Crystal	Space group	Case	experimental value	Theory	Remark	Result
Al<sub>3</sub>Ru<sub>2</sub>	I4/mmm	-	-	r2SCAN	-	volume 13.5 Å³/atom
rock-salt HfN	Fm-3m	-	-	PET-OMat-S (machine-learned potential)	without LO-TO splitting	top zone-centre optical mode 474 cm^-1
γ-TiAl	P4/mmm	-2.4% uniaxial strain along [110]	-	PBEsol	-	total EPC strength λ 0.457; electron mean free path at 300 K 4.995 nm
rock-salt PbTe	Fm-3m	-	a = 6.45 Å (single crystal, single-crystal X-ray diffraction), density 8.2459 g/cm³ (cubic)	PBEsol	-	a-axis lattice constant 6.435 angstrom; ρ 8.347 g/cm3; mean nearest-neighbor separation 3.217 angstrom; average nearest-neighbor distance around Te (CN = 6) 3.217 angstrom
InAl3P4	P-4m2	-	-	r2SCAN+D3(BJ)	-	directionally averaged hole effective mass (harmonic mean) 0.336 m0
NiHfGe	F-43m	-1.2% biaxial strain in the (001) plane	-	r2SCAN	doubtful	m<sub>e</sub>* 0.67 m0
ordered Rb<sub>0.5</sub>K<sub>0.5</sub>MgF<sub>3</sub>	Fm-3m	-	-	PBE+D4	doubtful	directionally averaged hole effective mass (harmonic mean) 2.670 m0
Zn<sub>2</sub>MgS<sub>3</sub>	I-4m2	-	-	LDA	doubtful: it includes the strain energy of another functional's geometry	heat of formation -1.10 eV per atom
ordered GaP<sub>0.75</sub>As<sub>0.25</sub>	R3m	-	GaP0.75As0.25 (alloy, F-43m): band gap 2.12 eV (300 K, indirect, single-crystal epitaxial film, optical measurement)	HSE06	-	calculated bandgap 2.04 eV
MgPbSe<sub>2</sub>	R-3m	on the lattice of PbCdSe2	-	PBEsol	-	C<sub>33</sub> 84.13 GPa; C<sub>44</sub> 34.50 GPa; Poisson's ratio ν<sub>H</sub> in the Hill approximation 0.269; longitudinal acoustic velocity (polycrystalline average) 3.690 km/s; polycrystalline transverse sound velocity 2.076 km/s; Debye temperature Θ<sub>D</sub> from the average sound velocity 234.4 K
cubic BAs	F-43m	-1.5% uniaxial strain along [110]	unstrained BAs (zinc blende, F-43m): highest zone-centre phonon 698 cm⁻¹ (single crystal, 294 K, Raman spectroscopy)	PBEsol	without LO-TO splitting	top zone-centre optical mode 705 cm^-1
ordered La<sub>3</sub>Al<sub>0.5</sub>In<sub>0.5</sub>N	Fm-3m	-	-	optB88-vdW	-	heat of formation -0.90 eV per atom
anti-CdCl2-type dicesium oxide	R-3m	-	-	mBJ	-	m<sub>e</sub>* 0.52 m0
Mg<sub>2</sub>LaGe<sub>2</sub>	P-3m1	-	-	PBEsol	without LO-TO splitting	top zone-centre optical mode 244 cm^-1
Hf<sub>2</sub>Ni<sub>3</sub>S<sub>2</sub>	R-3m	-	-	r2SCAN	-	calculated bandgap 0.00 eV
Al<sub>2</sub>BP<sub>3</sub>	I-4m2	+1% uniaxial strain along [100]	-	PET-OMat-S (machine-learned potential)	-	volume 17.7 Å³/atom
delafossite CuInO2	R-3m	-	-	PBEsol	doubtful	directionally averaged hole effective mass (harmonic mean) 3.381 m0
TaVN2	P-6m2	-	-	r2SCAN	-	volume 9.7 Å³/atom
zinc-blende CdSe	F-43m	-1% biaxial strain in the (001) plane	CdSe (F-43m): electron mass 0.119 m_e (film, doped, 10.5 nm, 4.2 K, cyclotron resonance)	GLLB-SC	-	m<sub>e</sub>* 0.10 m0
φ-AgIn2	I4/mcm	at 2 GPa	AgIn2 (I4/mcm) at ambient pressure: volume 22.17 Å³/atom (diffraction)	PBEsol	-	volume 21.2 Å³/atom
3C-carborundum	F-43m	-	electron mass 0.32 m_e (3C, conductivity)	WC	-	m<sub>e</sub>* 0.29 m0
AlB2-type vanadium diboride	-	-	Young's modulus 510 GPa	PBEsol	-	average DOS within approximately ±0.2 eV of the Fermi level 0.391 states/eV per atom; mean Fermi speed 5.073 10⁵ m/s; G<sub>H</sub> 256.2 GPa; VRH Young's modulus 598.0 GPa; C<sub>11</sub> 711.0 GPa; C<sub>12</sub> 124.6 GPa
alpha-elemental tin	-	-	Sn (alpha-Sn, diamond structure, Fd-3m): highest zone-centre phonon 197 cm⁻¹ (film, Raman spectroscopy)	r2SCAN	without LO-TO splitting	top zone-centre optical mode 189 cm^-1
ferroelectric LiNbO3	R3c	at 16 GPa	LiNbO3 (R3c) at ambient pressure: band gap 4.0 eV (approximate value)	AM05	-	calculated bandgap 3.54 eV